Computed values

Al₁₀WTa [#149] was studied in EAM (force field), where its cell volume per atom equals 16.8 Å3/atom.
Within PET-OMat-S (machine-learned potential), TaSiC₂ [#156] is found to have a cell volume per atom of 12.4 Å3/atom.
Within PET-OMat-S (machine-learned potential), Co₃MnLi₄O₈ [#12] is found to have a cell volume per atom of 8.5 Å3/atom.
Within PBEsol, AuAgK₄P₂ [#8] is found to have a cell volume per atom of 27.2 Å3/atom.
Pt₃Nb₂SSe₉ [#156] was studied in PBE+D3(BJ), where its cell volume per atom equals 20.5 Å3/atom.
Within ADP (force field), Nb [Im-3m] (at 15 GPa) is found to have a cell volume per atom of 16.6 Å3/atom. As measured, Nb (Im-3m) at ambient pressure has a volume of 18.07 Å³/atom (diffraction).
Within PBEsol, LiSbS2 [C2/c] (+0.5% biaxial strain in the (100) plane) is found to have a cell volume per atom of 19.8 Å3/atom.
TiCrAlC [P3m1] (+1.5% uniaxial strain along [0001]) was studied in PBEsol, where its cell volume per atom equals 12.2 Å3/atom.
Within PBE+D3(BJ), W4S5Se3 [Pm] is found to have a cell volume per atom of 18.3 Å3/atom.
Within PBE, FeCuHgAl [P4mm] (at 8 GPa) is found to have a cell volume per atom of 13.9 Å3/atom.
Within PET-OMAD-S+D3(BJ) (machine-learned potential), NaLiTa2S6 [R32] is found to have a cell volume per atom of 19.2 Å3/atom.
Sn₃CuZr₅ [#193] (uniaxial strain ∥ [0001]: +1.5%) was studied in PBEsol, where its cell volume per atom equals 20.7 Å3/atom.